## MgCd6SeTe6 (R3m)
DD-RSH-CAM results
theoretical widest band gap in the vicinity of the Fermi level: 1.697 eV
theoretical energy separation between the highest filled and lowest empty states: 1.697 eV

## La2Pd4As3Te (P-4m2, tetragonal), neutral arsenic on the palladium site (site 3 of 3), 30-site supercell
r2SCAN+SOC results
D(E) averaged from about 0.4 eV below to about 0.4 eV above EF: 0.438 states/eV per atom

## CoPtNi2 (I-4m2, tetragonal)
HISS results
theoretical bandgap: 0.00 eV

## MgBi2 (C2/m, monoclinic), neutral bismuth on the magnesium site, 36-site supercell
HSE06 results
remark: doubtful: the cells may differ in a second way, such as a distortion that only some of them made, so their differences needn't come from the stated change
D(E) averaged from about 0.4 eV below to about 0.4 eV above EF: 0.380 states/eV per atom

## YScSe2 (R3m, rhombohedral)
PET-OMat-S (machine-learned potential) results
V/N: 22.5 A^3/atom

## Ba5Bi3O (Fmmm, orthorhombic), neutral missing bismuth atom (site 2 of 3), pure-element reservoirs, 36-atom supercell
AM05 results
remark: doubtful: it includes the strain energy of another functional's geometry
energy of formation: 1.72 eV

## HfZrMoZn (F-43m, cubic), neutral missing hafnium atom, 32-site supercell
PBEsol results
D(E) averaged from about 0.4 eV below to about 0.4 eV above EF: 0.847 states/eV per atom

## monazite-type bismuth orthophosphate (P2_1/c, monoclinic), substitutional silicon impurity at the phosphorus site, with 25% silicon
HSE06 results
remark: doubtful: the cells may be in different spin or electronic states, so their differences needn't come from the stated change
theoretical widest band gap in the vicinity of the Fermi level: 4.128 eV
experiment: BiPO4 (P21/c): optical gap 3.8 eV (from a Tauc plot for an indirect gap, at an unstated temperature, by diffuse reflectance, on a powder)

## TaIr7 (Fm-3m, cubic), neutral tantalum on the iridium site (next to 12 Ir), supercell of 32 atoms, under tantalum-rich conditions
r²SCAN results
remark: doubtful
energy of formation: -3.02 eV

## Zr2MnPt9 (P4/mmm, tetragonal), neutral carbon interstitial, 24-site supercell
PBEsol results
D(E) averaged from about 0.4 eV below to about 0.4 eV above EF: 0.368 states/eV per atom
degree of spin polarisation around EF: 10.70 %
net spin magnetisation per cell: 8.419 μ_B
largest atomic spin magnetic moment: 4.079 μ_B

## Hf2Zr2MoC5 (R3m, rhombohedral), neutral missing hafnium atom (site 1 of 2), 30-site supercell
r2SCAN+SOC results
remark: doubtful: the cells may differ in a second way, such as a distortion that only some of them made, so their differences needn't come from the stated change
D(E) averaged from about 0.4 eV below to about 0.4 eV above EF: 0.350 states/eV per atom

## YTiNbIr2 (I-4m2), (100) surface, 8.6 Å film
MS-PBEl results
D(E) averaged from about 0.2 eV below to about 0.2 eV above EF: 0.997 states/eV per atom

## BaSr2TeS2 (Cc, monoclinic)
HSE12s results
incompressibility: 42 GPa

## Nb14PtSn (Cmmm, orthorhombic), neutral platinum on the niobium site (site 2 of 6), pure-element reservoirs, 32-atom supercell
PET-OMat-S (machine-learned potential) results
energy of formation: -1.44 eV

## Ba3Hf2VO9 (P-3m1, trigonal), neutral missing hafnium atom, 30-site supercell
PBEsol results
remark: doubtful
D(E) averaged from about 0.4 eV below to about 0.4 eV above EF: 0.461 states/eV per atom

## Y5TeSe5 (C2/m), (100) surface, 12.2 Å film
PBEsol results
D(E) averaged from about 0.2 eV below to about 0.2 eV above EF: 0.500 states/eV per atom

## Rh3Pt4Pd (C2/m, monoclinic), substitutional silver impurity at the rhodium site (next to 8 Pt and 4 Rh), on 1 of 12 sublattice sites
OFR2 results
D(E) averaged from about 0.4 eV below to about 0.4 eV above EF: 1.548 states/eV per atom

## In2Al (C2/c, monoclinic), (001) surface, d_slab = 8.9 Å
r2SCAN+D3(BJ)-ATM+SOC results
vacuum work function: 3.99 eV

## ordered Ga0.4Al0.6N (I4/mmm, tetragonal)
r²SCAN results
V/N: 8.7 A^3/atom

## Sr2ZnPAs (Cmc21), (100) surface, 4.2 Å film
PBEsol results
nearest-neighbor distance averaged over all atoms: 2.589 angstrom
film thickness (nucleus to nucleus): 4.030 angstrom
min. internuclear distance: 2.343 angstrom

## TmPtP (P-6m2, hexagonal), (11-20) surface, d_slab = 4.1 Å
PET-OMat-S (machine-learned potential) results
E_surf: 1.38 J m⁻²

## NbVO5 (Pnma, orthorhombic), substitutional tin impurity at the niobium site, on 1 of 4 sublattice sites
HSE06 results
theoretical widest band gap in the vicinity of the Fermi level: 3.358 eV
theoretical energy separation between the highest filled and lowest empty states: 0.000 eV

## Ge8Si5C3 (Cm), As substituting for Si (site 1 of 5), 1 in 15
PET-OMat-S (machine-learned potential) results
substitutional energy: 0.39 eV

## ordered AtBr0.5Cl2.5 (Cm, monoclinic)
r2SCAN+D3(BJ) results
remark: doubtful: it relaxed to a cell whose proportions differ from the given one's by over 8%
conduction-band effective mass: 1.15 m0

## lacunar spinel V4GaSe8 (F-43m, cubic)
r²SCAN results
D(E) averaged from about 0.4 eV below to about 0.4 eV above EF: 0.401 states/eV per atom
degree of spin polarisation around EF: 19.99 %
largest atomic spin magnetic moment: 1.359 μ_B

## CoPt4 (I4/mmm, tetragonal), neutral missing cobalt atom, supercell of 25 atoms, under cobalt-rich conditions
r²SCAN results
energy of formation: 1.52 eV

## LiLuTe2 (P-3m1, trigonal)
HSE06 results
V/N: 27.6 A^3/atom

## AgPSe (Pnma, orthorhombic), (100) surface, d_slab = 6.1 Å
LDA results
remark: doubtful: it includes the strain energy of another functional's geometry
E_surf: 0.30 J m⁻²

## ordered Hf0.8Zr0.2Se1.6Te0.4 (Cm, monoclinic), freestanding sheet, 2-layer-thick film
r2SCAN+D3(BJ) results
theoretical bandgap: 0.16 eV

## ScFe4Ga (F-43m, cubic)
r²SCAN results
D(E) averaged from about 0.4 eV below to about 0.4 eV above EF: 0.773 states/eV per atom
degree of spin polarisation around EF: -35.73 %
largest atomic spin magnetic moment: 2.559 μ_B

## Ir5Pt (Cmmm, orthorhombic), (100) surface, d_slab = 7.7 Å
HSEsol results
remark: doubtful: it includes the strain energy of another functional's geometry
E_surf: 3.48 J m⁻²

## MnFe3Ni2 (P4mm, tetragonal), (110) surface, d_slab = 4.0 Å
PBEsol results
nearest-neighbor distance averaged over all atoms: 2.338 angstrom
film thickness (nucleus to nucleus): 2.099 angstrom
min. internuclear distance: 2.298 angstrom